According to mBJ, a N_O center (next to 3 Cd and 1 Sn) in CdO3Sn in No. 12 (16.7% N) has a M_tot per cell of 1 μB and a largest local magnetic moment (spin contribution) of 0.747 μB.
At the DFT-PBE level, the (010) surface of TiTaAl4 in Amm2 (7.8 Å film) shows a workfunction of 4.34 eV.
According to DFT (LDA), a N_O center in Ag2O in No. 67 (under +1.6% of biaxial strain in the (110) plane, 25% N) has a computed HOMO-LUMO energy gap ΔE_HL of 0.000 eV.
According to DFT (LDA), Br substituting for Se (site 3 of 3) in Ta2SSe3 in P3m1 (1 in 12) has a mean density of states in a window of roughly ±0.4 eV centred on E_F of 0.546 states/eV per atom.
At the DFT-PBEsol level, CoNiSi3V (11-20) in No. 160 (5.7 Å film) shows a computed E_gap of 0.00 eV.
According to DFT-PBE, rock-salt OZn has a polycrystalline longitudinal sound velocity of 6.116 km s⁻¹, a transverse elastic wave velocity in the polycrystal of 3.050 km s⁻¹ and a Debye temperature derived from elastic moduli of 469.6 K. As measured, OZn (P63mc) has a longitudinal speed of sound of 5.96 km/s (Voigt-Reuss-Hill average of measured elastic constants) and a Debye temperature of 414 K (calorimetric, T→0 limit from published cryogenic heat capacities). As measured, OZn (zincite, P63mc) has a transverse speed of sound of 2.95 km/s.
According to DFT-r2SCAN, the (001) surface of cubic CoSe2 in Pa-3 (5.8 Å film) has a largest local magnetic moment (spin contribution) of 1.077 μB.
At the MACE-MPA-0+D3(BJ) (machine-learned potential) level, Ge3O8Si in No. 5 shows a heat of formation of -2.10 eV/atom.
According to DFT-PBEsol, Ni2Pt (110) in No. 139 (7.5 Å film) has a mean density of states in a window of roughly ±0.2 eV centred on E_F of 1.714 states/eV per atom, a spin polarization near E_F of -63.28 % and a largest local magnetic moment (spin contribution) of 0.712 μB.
At the DFT-PBEsol level, MoO3SW in No. 38 shows a heat of formation of -1.49 eV/atom.
At the DFT-PBEsol level, the (10-10) surface of wurtzite HgSe in P63mc (3.8 Å film) shows an ionization potential of 5.29 eV. In the lab, HgSe (F-43m) shows an ionisation energy of 5.8 eV (photoelectric threshold).
According to DFT-r2SCAN, quartz-type GeO2 (0001) (11.4 Å film) has a surface formation energy of 0.68 J/m².
At the MACE-MPA-0 (machine-learned potential) level, CdCrTe2 (010) in No. 160 (4.5 Å film) shows a surface formation energy of 0.20 J/m².
At the B3LYP+D3(BJ) level, delafossite CuGaO2 (11-20) in No. 166 (7.4 Å film) shows an E_vac − E_CBM of 3.23 eV.
According to DFT-PBEsol, a V_Al^{0} center (11-fold site) in Al3Pt2 in No. 164 (30-atom cell) has a mean density of states in a window of roughly ±0.4 eV centred on E_F of 0.264 states/eV per atom.
At the DFT-PBE level, the (110) surface of β-ZrSi in Cmcm (10.5 Å film) shows a workfunction of 2.72 eV.
According to WC, a V_Pt^{0} center in Pt2Rh in No. 164 (under +1.5% of biaxial strain in the (0001) plane ({111} on the underlying cubic axes), 27-atom cell, Rh-rich) (remark: doubtful: it includes the strain energy of another functional's geometry) has an E_form of 1.82 eV.
At the PET-MAD-S 1.6 (machine-learned potential) level, TaTe4 in No. 124 shows a volume per atom of 30.3 Å³/atom. When TaTe4 (P4cc) is measured, the volume is 28.89 Å³/atom (diffraction).
At the DFT-r2SCAN level, CdCu2 in No. 141 shows a mean density of states in a window of roughly ±0.4 eV centred on E_F of 0.338 states/eV per atom.
According to DFT-PBEsol, N2NbTa (11-20) in No. 187 (7.4 Å film) (remark: doubtful: it includes the strain energy of another functional's geometry) has a surface formation energy of 3.45 J/m².
According to DFT-r2SCAN, alpha-CuInSe2 (110) (4.1 Å film) has an ionization potential of 5.50 eV. In the lab, CuInSe2 (I-42d) shows an ionisation energy of 5.65 eV (single crystal, (011) face, photoelectron spectroscopy).
At the GFN1-xTB (tight binding) level, AuSe4Zr2 in No. 227 shows a max. Γ phonon freq. (computed cell) of 265.7 1/cm.
According to DFT (LDA), baddeleyite-type HfO2 (001) (10.3 Å film) (remark: doubtful: it includes the strain energy of another functional's geometry) has a surface formation energy of 1.97 J/m².
According to PBE+rVV10L, FeGeNiSi (100) in No. 4 (13.6 Å film) (remark: doubtful) has a workfunction of 4.56 eV.
At the DFT-PBEsol level, a neutral Ga vacancy in zinc-blende GaAs in F-43m (32-atom cell) (remark: doubtful: the moment doesn't fit the electron count, so bands are partly filled on this k-mesh) shows a M_tot per cell of 1.567 μB and a largest local magnetic moment (spin contribution) of 0.097 μB.
At the optB86b-vdW level, the (010) surface of α-SnS in Pnma (6.0 Å film) (remark: doubtful: it includes the strain energy of another functional's geometry) shows a surface formation energy of 0.60 J/m².
According to DFT (LDA), a sheet of HfSSe in C2/m (2 layers) has an E_vac − E_CBM of 5.49 eV.
At the DFT-PBE level, MgPbSSe in No. 160 shows a heat of formation of -0.89 eV/atom.
According to DFT-PBE, a N_i^{0} center in MoN2W in No. 44 (32-atom cell) has a largest host-atom relaxation distance of 0.365 angstrom.
According to DFT (LDA), an isolated sheet of Al2H8Mg in No. 164 (1 layer) has a heat of formation of -0.08 eV/atom.
At the PW91 level, the (11-20) surface of ZrTiN2 in P-6m2 (6.1 Å film) (remark: doubtful: it includes the strain energy of another functional's geometry) shows a surface formation energy of 2.63 J/m².
According to PET-MAD-S 1.6 (machine-learned potential), a Pb_Pt center in Al4Ni3Pt in No. 12 (1 in 4) has a substitution energy of 4.88 eV.